Simulation summary

Formula & Space group & Case & measured & Method & Result \\
\hline
AlSb & F-43m & - & volume = 28.86 Å³/atom (diffraction) & LDA & volume 28.4 Å^3/atom \\
orthorhombic PdPtSi$_{2}$(100) surface & Pmn2$_{1}$ & 3.5 Å thin film & - & PBEsol & E$_{vac}$ − E$_{F}$ 4.91 eV \\